Calculated properties

With PET-OMat-S (machine-learned potential), we obtain for Ga4AsSb2P (Pm, monoclinic) an atomic volume of 26.1 A^3/atom. With PBE, we obtain for GaB5N5P (P3m1, trigonal) (+1.2% isotropic strain within the (0001) plane) an atomic volume of 8.0 A^3/atom. With PBE+D3(BJ), we obtain for AgBiAsI (R3m) an atomic volume of 27.5 A^3/atom. With SevenNet-0 (machine-learned potential), we obtain for quartz-type AlAsO4 an atomic volume of 14.5 A^3/atom. Measurements on AlAsO4 (P3121) find a volume of 13.68 Å³/atom (diffraction). With PBEsol, we obtain for hexagonal PtPb an atomic volume of 21.9 A^3/atom. In the lab, it shows a volume of 21.49 Å³/atom (diffraction). Calculations on NaSi2 (P4132) with PBEsol yield an atomic volume of 21.5 A^3/atom. Calculations on La2CoO4 (I4/mmm, tetragonal) (-2.4% isotropic strain within the (001) plane) with PBEsol yield an atomic volume of 12.5 A^3/atom. In experiments on unstrained La2CoO4 (Cmce), the volume is 13.50 Å³/atom (diffraction). With PET-OMAD-S+D3(BJ) (machine-learned potential), we obtain for Sc3InAlN5 (Cm) an atomic volume of 10.6 A^3/atom. With rev-vdW-DF2, we obtain for ScB2N3 (Fmm2) an atomic volume of 11.8 A^3/atom. With PET-OMAD-S (machine-learned potential), we obtain for brizziite (NaSbO3) an atomic volume of 13.2 A^3/atom. In the lab, it shows a volume of 12.92 Å³/atom (diffraction). With PBE, we obtain for L12 LuAl3 (Pm-3m) (+2% biaxial strain in the (001) plane) an atomic volume of 19.0 A^3/atom. With SevenNet-0 (machine-learned potential), we obtain for Hf3CoNiSi3 (Amm2) (+0.8% biaxial strain in the (001) plane) an atomic volume of 15.3 A^3/atom. Calculations on IrPdSi2 (Pmn2_1, orthorhombic) with PBE yield an atomic volume of 14.7 A^3/atom. With SCAN, we obtain for SnSi7 (P-4m2, tetragonal) an atomic volume of 21.5 A^3/atom. Calculations on beta-quartz SiO2 (uniaxially strained by -1.2% along [1-100]) with PET-OMat-S (machine-learned potential) yield an atomic volume of 14.0 A^3/atom. As measured, unstrained SiO2 (P6222) has a volume of 13.23 Å³/atom (diffraction). With MACE-MPA-0 (machine-learned potential), we obtain for Pb2HfRuO6 (Fm-3m) (+2.25% uniaxial strain along [110]) an atomic volume of 13.7 A^3/atom. Calculations on Cd3Hg3S4Se2 (Cm, monoclinic) (uniaxially strained by +1.6% along [100]) with SevenNet-0 (machine-learned potential) yield an atomic volume of 28.0 A^3/atom. With r2SCAN+rVV10, we obtain for SrSc2HfO6 (Imm2, orthorhombic) an atomic volume of 12.6 A^3/atom. Calculations on Fe3Co5 (Pmm2) (-0.75% uniaxial strain along [001]) with EAM (force field) yield an atomic volume of 11.3 A^3/atom. Calculations on Tl2HgBiF6 (Fm-3m, cubic) with PET-MAD-S 1.6 (machine-learned potential) yield an atomic volume of 21.0 A^3/atom. Calculations on RbBiTe2 (P6_3/mmc, hexagonal) with MACE-MPA-0 (machine-learned potential) yield an atomic volume of 40.0 A^3/atom. Calculations on SrTi2HfO6 (P4/mmm) with PBEsol yield an atomic volume of 11.3 A^3/atom. With PBEsol, we obtain for ScCu3Se3 (R-3, rhombohedral) (at 15 gigapascals) an atomic volume of 15.4 A^3/atom. Calculations on C2Si5 (Imma) with PBE yield an atomic volume of 19.1 A^3/atom. Calculations on TaNbN2 (P-6, hexagonal) with PW91 yield an atomic volume of 11.6 A^3/atom. With optB88-vdW, we obtain for MgZn3Te4 (P3m1, trigonal) an atomic volume of 31.2 A^3/atom. Calculations on Al6N5Sb (P3m1) with PBE yield an atomic volume of 13.2 A^3/atom. Calculations on ScAlN2 (P4/mmm, tetragonal) with PET-MAD-S 1.6+D3(BJ) (machine-learned potential) yield an atomic volume of 9.8 A^3/atom. Calculations on HfZrTi2O8 (Pm, monoclinic) with PBEsol yield an atomic volume of 10.6 A^3/atom. Calculations on Ca2Pb3Sn3 (P-4m2, tetragonal) with PET-OMAD-S (machine-learned potential) yield an atomic volume of 27.3 A^3/atom. Calculations on In2Ga3As5 (C2, monoclinic) (uniaxially strained by -3.6% along [100]) with PBE+D3 yield an atomic volume of 25.5 A^3/atom. With PBE+D3(BJ), we obtain for Ti2VS4Se2 (P3m1, trigonal) (-3% isotropic strain within the (0001) plane) an atomic volume of 17.6 A^3/atom.